DFT results

Task: estimate the DFT (LDA) result for MgZn4O5 in Imm2, no. 44 (+2.4% [010] uniaxial strain).
Answer: calculated smallest valence-to-conduction band gap at the same k-point 1.042 eV
Measurements on Zn0.8Mg0.2O (alloy, Fm-3m) find a smallest direct gap of 4.73 eV (film, abstract says band gap).

Q: What does DFT (r2SCAN) give for Cd2Zn2S3Se in R3m, no. 160 (-1.5% [0001] uniaxial strain)?
A: The harmonic mean of the directional hole effective masses is 0.440 m_e, the strain energy Es is 1.657 meV/atom and the stress along the uniaxial loading direction (positive for tension) is -1.409 GPa.

Q: What does BLYP give for cubic perovskite barium zirconate (initial structure: R3m)?
A: The calculated bandgap energy is 3.2 eV.
In experiments on it, the band gap is 5.1 eV (powder, UV-vis diffuse reflectance).

Task: estimate the DFT (PBE) result for Li2TaPO6 in P4/m.
Answer: E_form -2.2 eV per atom

Q: What does AM05 give for Cd3Zn in Pm-3m, no. 221?
A: The volume per atom is 19 A^3/atom.

Task: estimate the DFT (LDA) result for In2AlGaSb3As in Amm2, no. 38.
Answer: elastic Debye temperature θD 243.4 K

Q: What does DFT (PBEsol) give for rutile zinc fluoride?
A: The E_form is -2.3 eV per atom.
When it is measured, the formation enthalpy is -764.4 kJ/mol, or -2.641 eV/atom (298 K, fluorine bomb calorimetry).

Q: What does SevenNet-0 (machine-learned potential) give for Sr3HfTi2O9 in P4/mmm, no. 123?
A: The volume per atom is 13 A^3/atom.

Task: estimate the DFT (LDA) result for ScPbPBr2 in P-6m2, no. 187.
Answer: volume per atom 34 A^3/atom

Task: estimate the HSE06@PBE result for KSrCO3F in P-6m2, no. 187 (+1.5% [0001] uniaxial strain).
Answer: calculated bandgap energy 5.9 eV
In experiments on unstrained KSrCO3F (P-6m2), the optical gap is 6.36 eV (single crystal, UV transmission cut-off wavelength).

Q: What does DFT (PBEsol) give for Fe2PdNi in P3m1, no. 156?
A: The magnetic moment is 1.6 μ_B/atom.

Q: What does PBE+D3(BJ) give for WMoSe2Te2 in P3m1, no. 156 (-1.6% [1-100] uniaxial strain)?
A: The a is 3.349 Å, the cell length c is 13.29 Å, the calculated density is 8.829 g/cm3, the average nearest-neighbor distance is 2.588 Å, the minimum distance from Te to its nearest neighbors is 2.698 Å and the d_max from Te to its first coordination shell is 2.716 Å.

Q: What does DFT (PBEsol) give for cubic lanthanum aluminate (+1% [110] uniaxial strain)?
A: The strain energy Es is 1.088 meV/atom and the stress along the uniaxial loading direction (positive for tension) is 3.458 GPa.

Q: What does DFT (PBEsol) give for SnPtTe4 in P3m1 (remark: doubtful: it includes the strain energy of another functional's geometry)?
A: The E_form is -0.3 eV per atom.

Q: What does PW91 give for In3GaAs3Bi in Amm2, no. 38?
A: The volume per atom is 30 A^3/atom.

Task: estimate the PBE+U result for BaEu2Cu4Si16 in I4/mmm, no. 139.
Answer: volume per atom 18 A^3/atom

Q: What does PET-OMAD-S (machine-learned potential) give for an isolated sheet of indium monotelluride (+2% in-plane biaxial strain)?
A: The lowest zone-center optical phonon frequency (negative if imaginary) is 29.25 cm-1.

Task: estimate the DFT (LDA) result for PbGe7 in Pmm2, no. 25.
Answer: electronic DOS in a window of about ±0.2 eV centered on the Fermi energy 0.038 states/eV per atom, Voigt–Reuss–Hill shear modulus 43.17 GPa, E_VRH 105.7 GPa, Poisson's ratio from the Hill-averaged bulk and shear moduli 0.224, longitudinal sound velocity vl (polycrystalline) 4.387 km/s and transverse sound velocity vt of the polycrystalline aggregate 2.617 km/s

Q: What does DFT (PBE) give for an isolated sheet of molybdenum disulfide (+1.5% in-plane uniaxial strain perpendicular to the shortest lattice vector, other dimensions fixed)?
A: The E_vac − E_CBM is 4.4 eV.

Task: estimate the DFT (PBEsol) result for ScGaN2 in P3m1, no. 156.
Answer: static εr 12

Task: estimate the EAM (force field) result for Fe6PtNi in P4/mmm, no. 123 (remark: doubtful: it relaxed to a cell whose proportions differ from the given one's by over 8%).
Answer: volume per atom 12 A^3/atom

Task: estimate the DFT (PBE) result for germanium dioxide in P4_12_12, no. 92 (P = 6 GPa).
Answer: enthalpy difference with respect to the P6222 structure -198.2 meV/atom

Q: What does DFT (PBEsol) give for hexagonal lanthanum oxide in P-3m1, no. 164 ((0001) in-plane biaxial strain of -1%)?
A: The lowest zone-center optical phonon frequency (negative if imaginary) is 103.9 cm-1 and the one-third of the trace of the high-frequency dielectric tensor is 4.860.
In experiments on unstrained La2O3 (P-3m1), the electronic permittivity is 4 (from refractive index squared).

Task: estimate the MACE-MPA-0+D3(BJ) (machine-learned potential) result for In7GaTe4Se4 in Pm, no. 6.
Answer: E_form -0.4 eV per atom

Q: What does EAM (force field) give for CoNi2Fe3 in P3m1?
A: The Voigt–Reuss–Hill shear modulus is 49.50 GPa and the E_VRH is 133.8 GPa.

Q: What does PBEsol+D3(BJ) give for In2SbAs in P-4m2, no. 115?
A: The calculated bandgap energy is 0.0 eV.
In experiments on InAs0.50Sb0.50 (alloy, zinc blende, F-43m), the band gap is 0.11 eV (film, 5 K, magneto-infrared transmission).

Q: What does DFT (PBE) give for GaSb in P4/mmm (at 3 GPa)?
A: The calculated bandgap energy is 0.0 eV.
As measured, GaSb (ZnS type, F-43m) at ambient pressure has a band gap of 0.7 eV (298 K).

Task: estimate the hybrid DFT (HSE06) result for vanadyl phosphate in C2/c, no. 15.
Answer: calculated bandgap energy 2.3 eV

Q: What does DFT (LDA) give for δ′-niobium nitride?
A: The K0 is 347 GPa.
In the lab, NbN (hexagonal epsilon-NbN, P63/mmc) shows a bulk modulus of 373.3 GPa (ceramic, 300 K, ultrasonic interferometry).

Task: estimate the DFT (PBEsol) result for KNbO2S in P4mm, no. 99.
Answer: volume per atom 18 A^3/atom

Task: estimate the RPBE result for CdHgSTe in P4/mmm, no. 123 (at the lattice parameters of PbHgSTe) (remark: doubtful).
Answer: electronic DOS in a window of about ±0.2 eV centered on the Fermi energy 0.275 states/eV per atom and mean magnitude of the group velocity on the Fermi surface 7.100 10⁵ m/s

Task: estimate the PBE+D3(BJ) result for AsGaSe2Te in R3m.
Answer: E_form -0.2 eV per atom